Computed values

D022 VNi₃ (I4/mmm), (100) facet, 5.2 Å film / GGA-PBE / theoretical band gap: 0.00 eV
RuSi₂ (Fm3̄m) / DFT-LDA / theoretical band gap: 0.00 eV
MgZnSi₂N₄ (Pc) / B3LYP / theoretical band gap: 5.51 eV
Al₃As₂P (I4̄m2) / HSE06@PBE / theoretical band gap: 2.11 eV
BaCa2F6 (P-3m1), (10-10) surface, 10.5 Å film / HSE06@PBE / theoretical band gap: 7.67 eV
chalcopyrite AIS (I4̄2d), (110) facet, 4.2 Å film / GGA-PBE / theoretical band gap: 2.00 eV [lab value: bulk AgInS2 (chalcopyrite, I-42d): band gap = 1.9 eV]
InAlO₃ (Cc), (010) facet, 6.1 Å film / PBE+D3 / theoretical band gap: 2.02 eV
La₄Zr₃O₁₂ (R3̄) / HSE06@PBE / theoretical band gap: 5.88 eV
tantala (Cmmm), (010) facet, 6.5 Å film / HSE06@PBE / theoretical band gap: 3.79 eV [lab value: bulk Ta2O5 (phase not stated): band gap = 4.0 eV]
Ge₂SSe (P2₁/m), ultrathin sheet, 2 layers / HSE06@PBE / theoretical band gap: 1.73 eV [lab value: bulk Ge2SSe (alloy, Pnma): band gap = 1.38 eV (polarised absorption and photoreflectance)]
Li₃InGa (R3m), (112̄0) facet, 9.0 Å film / GGA-PBE / theoretical band gap: 0.00 eV
W₂Te₃S, ultrathin sheet / r²SCAN+rVV10 / theoretical band gap: 1.16 eV
MnVO4 (Cmmm) / GGA-PBE / theoretical band gap: 0.00 eV
face-centered cubic palladium, (110) facet, 6.8 Å film / optB88-vdW / theoretical band gap: 0.00 eV [lab value: bulk Pd (Fm-3m): band gap = 0 eV (a metal, no gap)]
copper monoselenide (P6₃/mmc), (101̄0) facet, 10.1 Å film / DFT-LDA / theoretical band gap: 0.00 eV
tantalum diboride, slab model of the (112̄0) surface, about 9 Å thick / r²SCAN / theoretical band gap: 0.00 eV
CoCu (P6₃/mmc), (101̄0) facet, 4.3 Å film / GGA-PBE / theoretical band gap: 0.00 eV
ScGaN₂ (P3m1), (112̄0) facet, 5.1 Å film / GGA-PBE / theoretical band gap: 1.47 eV
Ti₂CTeSe (Cmcm) / HSE / theoretical band gap: 0.00 eV
BiSbSe2Te (R-3m), sheet, 2 layers / DFT-LDA / theoretical band gap: 0.37 eV [lab value: bulk BiSbSe2Te (tetradymite solid solution, R-3m): band gap = 0.3 eV (77 K, scanning tunneling spectroscopy)]
VNbO₄ (I4₁md), (110) facet, 7.0 Å film / HSE / theoretical band gap: 2.42 eV
Ta₃NbS₈, ultrathin sheet / GGA-PBEsol / theoretical band gap: 0.00 eV
B₄N₃P (P3m1) / GGA-PBEsol / theoretical band gap: 0.00 eV
Mg₂Zn₂S₃Se (P3m1), (112̄0) facet, 3.9 Å film / r²SCANh / theoretical band gap: 4.20 eV